Simulation summary

Formula, Symmetry, Case, Theory, Remark, Computed VBM–CBM gap [eV], experiment
Sr2HfMnO6, No. 123, +3% uniaxial strain along [100], PBEsol, not the ground state, 0.00, -
HfSnO4, P-4m2, -, PBE0@PBE, -, 3.88, -
monoclinic hafnium dioxide, -, -0.75% biaxial strain in the (001) plane, rSCAN, -, 4.62, unstrained HfO2 (P21/c): band gap 5.9 eV
SnSiC2, No. 156, -3% uniaxial strain along [0001], HSE06@PBE, -, 1.58, -
MoN (molybdenum mononitride), No. 194, "+1.6% biaxial strain in the (10-10) plane, other dimensions held", PBE, -, 0.00, "unstrained MoN (P63mc): band gap 0 eV (a metal, no gap)"
SbOH, No. 70, at 9 GPa, HSE06, -, 0.00, -
cubic LaAlO3, Pm-3m, "+2% biaxial strain in the (001) plane, other dimensions held", TASK, -, 4.56, unstrained LaAlO3 (amorphous): band gap 5.6 eV
Hf3ZrO8, No. 38, -, HSE06@PBE, -, 6.38, -
AlN (aluminium nitride), -, "+2% biaxial strain in the (0001) plane, other dimensions held", HSE06, -, 4.91, "unstrained AlN (2H, P63mc): band gap 6.2 eV (direct)"
GaGe2BiSe5, No. 156, -, rev-vdW-DF2, -, 0.00, -
Ge2SiN4, Pm, +3% biaxial strain in the (001) plane, PBEsol, -, 2.40, -
SiGe, No. 160, "+1% biaxial strain in the (11-20) plane, other dimensions held", HSE06, -, 1.00, "Si0.5Ge0.5 (alloy, amorphous): optical gap 1.45 eV (film, hydrogenated a-Si,Ge:H, about 50 at.% Ge, glow discharge, Tauc plot)"
KInH2Se2, No. 6, -, mBJ, -, 0.36, -
alpha-quartz silicon dioxide, -, +2% biaxial strain in the (11-20) plane, PBE, -, 5.60, "unstrained SiO2 (quartz, P3121): band gap 9.0 eV (approximate)"
Pb2TeSe, No. 26, on the lattice of Sn2TeSe, rVV10, -, 0.00, "unstrained PbSe0.5Te0.5 (alloy, Fm-3m): band gap 0.3 eV (300 K, optical gap)"
VSnTe4, No. 156, spins alternating (10-10) planes, LDA, -, 0.00, -
Cu2NiAl, No. 225, at 6 GPa, PBEsol, -, 0.00, -
AcCl3 (actinium trichloride), No. 176, on the lattice of AcBr3, r2SCAN, -, 5.61, -
Heusler VFe2Al, -, -, r2SCAN, -, 0.19, -
GaSbBr6, -, "sheet, +1.5% biaxial strain in its plane", AM05, -, 2.25, -
Sn2GeSi3N8, No. 6, -2% biaxial strain in the (010) plane, PBE0@PBE, -, 4.06, -
BC2N, No. 25, -, HSE06@PBE, -, 2.81, BC2N (phase not stated): band gap 2.0 eV
NaAgClBr, No. 160, "+1.5% biaxial strain in the (0001) plane, other dimensions held", PBE+D3, -, 2.21, -
Mn3SSe2, No. 12, -, HSE06, -, 2.41, -
AlVRe2, No. 216, +3% uniaxial strain along [001], LDA, -, 0.00, -
Li4PbSe2I2, No. 123, +1.2% uniaxial strain along [100], mBJ, -, 1.38, -
W3Re, Pm-3n, -3% biaxial strain in the (001) plane, PBE, -, 0.00, "unstrained W3Re (A15, Pm-3n): band gap 0 eV (a metal, no gap)"
SnSi11, R3, -, GFN1-xTB (tight binding), -, 0.40, -
TiNb3Li4, No. 229, -3% biaxial strain in the (111) plane, LDA, -, 0.00, -
Li2ZrTeO6, R3, -, HSE06@PBE, -, 5.00, band gap 4.08 eV
GaAlBi2, No. 26, on the lattice of GaAlSb2, rSCAN, -, 0.00, -
Li2IrOsO6, No. 148, -2% biaxial strain in the (0001) plane, PBE, -, 0.00, -